First-principles data

1. calcite-type sodium nitrate: DFT (PBE) (remark: doubtful) hole mass (harmonic mean over directions) 7.067 m_e
2. GaInS2 (P-6m2), -2.25% uniaxial strain along [1-100]: vdW-DF-cx electron effective mass 0.17 electron masses
3. CoPdNi2Ge4 (Pm), +0.75% uniaxial strain along [100]: DFT (PBEsol) lattice constant a 5.511 Å, lattice constant b 3.344 Å, lattice constant c 5.928 Å, density 8.712 g/cm³, mean distance to the nearest neighbour 2.349 Å, shortest distance from Pd to its first shell of neighbours 2.410 Å
4. CuAu-type GaInAs2, +1% uniaxial strain along [110]: DFT (PBEsol) volume 25.4 Å³ per atom
5. Rh2O3(II)-type gallium oxide, +1.2% biaxial strain in the (001) plane: DFT (PBEsol) volume 9.6 Å³ per atom; vs experiment: unstrained Ga2O3 (C2/m): volume 10.44 Å³/atom (273 K, diffraction)
6. Li2Cs2TeSe3 (P3m1), at 0.5 GPa: DFT (PBE) lattice constant a 5.282 Å, density 3.758 g/cm³, mean distance from the Cs site to its 6 nearest neighbours 3.482 Å
7. Pb4Fe3Ru (R3), on the lattice of RuFe3Sn4: DFT (PBE) density of states within about 0.2 eV of the Fermi level 1.056 states/eV per atom, spin polarisation near the Fermi level -57.76 %, largest spin moment on one atom 1.987 μB
8. ScAlN2 (P3m1): DFT (PBE) lattice constant a 3.340 Å, lattice constant c 5.196 Å, density 3.306 g/cm³, mean distance to the nearest neighbour 1.952 Å
9. B2 TiRu (Pm-3m), at 2.5 GPa: DFT (PBE) density of states within about 0.2 eV of the Fermi level 0.257 states/eV per atom, mean Fermi velocity 7.383 10⁵ m/s
10. In2PAs (P3m1): PBE+D4 (remark: doubtful: so small a gap may close between the k-points) calculated band gap 0.02 eV
11. aluminum niobate (P-4m2): revPBE calculated band gap 2.28 eV
12. YCa (Pm-3m): revPBE density of states within about 0.2 eV of the Fermi level 1.670 states/eV per atom, mean Fermi velocity 2.330 10⁵ m/s
13. ferroelectric orthorhombic zirconia, -1% biaxial strain in the (001) plane: HSE06@PBE calculated band gap 5.92 eV; vs experiment: unstrained ZrO2 (phase not stated): band gap 5.8 eV (indirect)
14. Al2NBr (P-6m2): r2SCAN meta-GGA density of states within about 0.2 eV of the Fermi level 0.093 states/eV per atom
15. HfZr3O8 (Immm): DFT (PBEsol) (remark: doubtful: it includes the strain energy of another functional's geometry) formation energy -3.55 eV per atom
16. L12 AuAg3 (Pm-3m): DFT (PBE) volume 17.7 Å³ per atom